FeB-type TiSi (Pnma), +2.4% biaxial strain in the (100) plane | GGA-PBE | unit-cell parameter a 6.409 Å | cell parameter along the b axis 3.738 Å | c-axis length 5.131 Å | theoretical density 4.104 g cm⁻³ | nearest-neighbor distance averaged over all atoms 2.526 Å | shortest Si–neighbor distance in the first coordination shell 2.449 Å [expt.: TiSi (Pnma): a = 6.55, b = 3.64, c = 4.99 Å (published cell of synthetic TiSi, on the paper's own axes); unstrained TiSi (FeB type, Pnma): density 4.34 g/cm³]
IrPt3Si4 (#6), +2.4% biaxial strain in the (010) plane | r²SCAN | unit-cell parameter a 5.644 Å | cell parameter along the b axis 3.500 Å | c-axis length 6.132 Å | theoretical density 12.20 g cm⁻³ | nearest-neighbor distance averaged over all atoms 2.422 Å | shortest Ir–neighbor distance in the first coordination shell 2.407 Å
Pd2Ni2SiGe3 (Pm), -1.5% uniaxial strain along [100] | r²SCAN | unit-cell parameter a 5.402 Å | cell parameter along the b axis 3.509 Å | c-axis length 6.062 Å | theoretical density 8.328 g cm⁻³ | nearest-neighbor distance averaged over all atoms 2.376 Å | shortest Si–neighbor distance in the first coordination shell 2.365 Å
LuPd3 (#221) | GGA-PBEsol | unit-cell parameter a 4.006 Å | theoretical density 12.77 g cm⁻³ | nearest-neighbor distance averaged over all atoms 2.833 Å [expt.: a = 4.036 Å (diffraction)]
CoPt2Al (#156), at 10 GPa | GGA-PBEsol | unit-cell parameter a 2.709 Å | c-axis length 8.246 Å | theoretical density 15.08 g cm⁻³ | nearest-neighbor distance averaged over all atoms 2.475 Å
ZrWMo4N6 (#156), at 4 GPa | GGA-PBEsol | unit-cell parameter a 2.852 Å | c-axis length 17.11 Å | theoretical density 10.24 g cm⁻³ | nearest-neighbor distance averaged over all atoms 2.156 Å | shortest Mo–neighbor distance in the first coordination shell 2.131 Å | distance from molybdenum to the furthest atom in its first coordination sphere 2.192 Å
Pt2Pd3Ge2Si3 (#156) | r²SCAN | unit-cell parameter a 3.694 Å | c-axis length 14.29 Å | theoretical density 9.234 g cm⁻³ | nearest-neighbor distance averaged over all atoms 2.460 Å | shortest Si–neighbor distance in the first coordination shell 2.311 Å | distance from silicon to the furthest atom in its first coordination sphere 2.803 Å
Li2Co3VO8 (R-3m) | PBE+U | unit-cell parameter a 5.759 Å | c-axis length 13.85 Å